MgHgS2 [C2/m] was studied in DFT (r2SCAN), where its volume equals 24.1 Å3/atom.
InS [Pnnm] ((001) plane strained biaxially by +1%) was studied in hybrid DFT (HSE06), where its computed bandgap equals 2.20 eV. As measured, unstrained InS (β, orthorhombic, Pnnm) has a band gap of 2.07 eV (indirect).
Within LAK, HfTaAlC [P-6m2] (remark: doubtful: it includes the strain energy of another functional's geometry) is found to have a formation energy from the elements of -0.69 eV atom⁻¹.
Within MS-B86bl, V2CGe [P63/mmc] (at 3 GPa) is found to have a volume of 11.6 Å3/atom.
Within DFT (PBEsol), InGaPSb [P21/m] is found to have a wavenumber of the lowest-lying optical phonon at the Brillouin zone centre (negative if imaginary) of 20.62 cm⁻¹.
CaGaN [P4/mmm] was studied in r2SCAN-L, where its formation energy from the elements equals -0.56 eV atom⁻¹.
Within SevenNet-0 (machine-learned potential), CeAg2Cd [Fm-3m] (at the lattice parameters of CeAg2In) is found to have a wavenumber of the lowest-lying optical phonon at the Brillouin zone centre (negative if imaginary) of 69.97 cm⁻¹.
ZrNiAl-type LaPdSn was studied in PBEsol+DMFT, where its highest long-lived on-site d-electron moment in the paramagnetic (PM) phase equals 0.025 μ_B, its instantaneous d-shell moment (maximum over sites) equals 0.740 μ_B and its quasiparticle mass enhancement equals 1.006.
FeGa2Se4 [P-42m] was studied in DFT (r2SCAN) (remark: not the ground state; without LO-TO splitting), where its highest Γ-point phonon frequency equals 270 cm⁻¹.
Within DFT (r2SCAN), Cd2HgSnS4 [Pmm2] (at the lattice parameters of Cd2HgZnS4) (remark: without LO-TO splitting) is found to have a highest Γ-point phonon frequency of 333 cm⁻¹.
Na2BaS2 [I4/mmm] was studied in DFT (PBEsol) (remark: doubtful: two programs disagree under PBEsol), where its Poisson's ratio (Hill) equals 0.326.
Within vdW-DF3-opt2, TaHfMoRh [P4mm] is found to have a volume of 16.7 Å3/atom.
Within DFT (PBEsol), Ti3Zr3Au2 [R32] (at the lattice parameters of Ti3Nb3Au2) is found to have a room-temperature resistivity of 32.9 μΩ cm.
Within DFT (LDA), Mg4TaNbN6 [Cm] (under 5 GPa pressure) is found to have a computed bandgap of 1.73 eV.
Mg5S2Te3 [I-4m2] (+1.8% [110]/[001] shear strain) was studied in DFT (r2SCAN), where its wavenumber of the lowest-lying optical phonon at the Brillouin zone centre (negative if imaginary) equals 43.95 cm⁻¹, its average electronic part of the relative permittivity equals 4.647 and its orientationally averaged refractive index in the long-wavelength limit equals 2.156.
Mg3Ir2Cu [Cmmm] was studied in PET-OMat-S (machine-learned potential) (remark: without LO-TO splitting), where its highest Γ-point phonon frequency equals 353 cm⁻¹.
Within r2SCAN+rVV10, TiSe2 [P42/mnm] is found to have a volume of 22.5 Å3/atom. In experiments on TiSe2 (P-3m1), the volume is 21.80 Å³/atom (diffraction).
Fe4SbAs [Imma] was studied in optB88-vdW, where its net spin moment equals 1.55 Bohr magnetons per atom.
Within DFT (r2SCAN), Co4Zn [I4/m] (under 12 GPa pressure) is found to have an a of 5.510 Å, a cell length c of 3.502 Å, a crystallographic density D_x of 9.403 g/cm³, an average nearest-neighbor distance of 2.428 Å, a distance from zinc to the closest atom in its first coordination shell of 2.473 Å and a first-shell Zn bond distance (max.) of 2.484 Å.
Within HISS, Li2PbSnCl6 [R3] is found to have a computed minimum vertical band gap of 4.919 eV.
Zn2SnSiO6 [R3] ((11-20) plane strained biaxially by +1.2%) was studied in DFT (r2SCAN), where its static k value equals 17.9.
Within hybrid DFT (HSE06), CaLa2AuAl3Ge2 [Amm2] is found to have a volume of 22.5 Å3/atom.
Al2TeS [R3m] (at the lattice parameters of Ga2TeS) was studied in DFT (LDA) (remark: without LO-TO splitting), where its highest Γ-point phonon frequency equals 329 cm⁻¹.
Within PET-MAD-S 1.6 (machine-learned potential), In2Ga3N5 [Imm2] is found to have a θ_D from elastic constants of 501.5 K.